First-principles data

compound, space group, case, theory, remark, result, observed
3R-NbS₂, -, -, r²SCAN+D3(BJ), -, atomic volume 19.4 A^3/atom, -
In3NP2, P3m1, "(11-20) surface, 3.9 Å film", PET-OMAD-S (machine-learned potential), -, γ_surf 0.49 J/m^2, -
GaAl₂BAs₄, "Cm, monoclinic", "neutral vacant Al site (Va_Al) (site 2 of 2), 32-atom cell, from the pure elements", PET-OMat-S (machine-learned potential), -, defect formation energy 2.81 eV, -
Mg₃ZnO₄, "Pm3̄m, cubic", -, optB88-vdW, doubtful: it includes the strain energy of another functional's geometry, "energy of mixing ΔE_mix (reference states: ZnO and MgO, both in space group Fm3̄m) -3.180 meV/atom", -
WC-type NbN, -, -, r²SCAN, -, atomic volume 10.9 A^3/atom, volume = 10.44 Å³/atom (diffraction)
calcite-type AlBO₃, "R3̄c, rhombohedral", "Si replacing B (Si_B), 1 in 8", SevenNet-l3i5 (machine-learned potential), -, substitutional energy 1.60 eV, -
Mg3NiO4, Pm-3m, -, LDA, not the ground state; doubtful: it includes the strain energy of another functional's geometry, "energy of mixing ΔE_mix (reference states: MgO and NiO, both in space group Fm3̄m) -24.34 meV/atom", -
TiAu₄, "I4/m, tetragonal", -, r²SCAN+rVV10, -, calculated E_gap 0.00 eV, -
Li3Sb, P63/mmc, "(11-20) surface, 9.1 Å film", PBE+D3, -, E_vac − E_VBM 3.99 eV, "Li3Sb (α, Na3As type, P63/mmc): ionisation energy = 3.9 eV (photoemissive threshold)"
GaSe, -, ultrathin sheet, PBE0@PBE, -, EA 2.99 eV, -
SnGe₃, "P3m1, trigonal", -, GGA-PBE, -, "near-Fermi-level density of states (DOS, window half-width ≈ 0.4 eV) 0.122 states/eV per atom", -
Al₂Cu, "Cmcm, orthorhombic", "(010) surface, 17.5 Å film", PET-OMat-S (machine-learned potential), -, γ_surf 1.09 J/m^2, -
Hf₂TiMoSi₄, "Pm, monoclinic", "Sn replacing Si (Sn_Si) (site 4 of 4), 1 in 16", TPSS, doubtful: it includes the strain energy of another functional's geometry, substitutional energy 2.24 eV, -
TaNbSeSTe₂, -, ultrathin sheet, PBE+rVV10L, -, calculated E_gap 0.00 eV, -
Zn₂SSe, "R3m, rhombohedral", "(112̄0) surface, 3.9 Å film", GGA-PBEsol, -, average nearest-neighbor distance 2.277 Å; slab thickness d between the centres of the outermost atoms 2.492 Å; separation of the closest pair of atoms 2.240 Å, -
PdSn₄, -, "film, in (110) orientation,, about 8 Å thick, with Ge for the outermost Sn", GGA-PBEsol, -, calculated E_gap 0.00 eV, -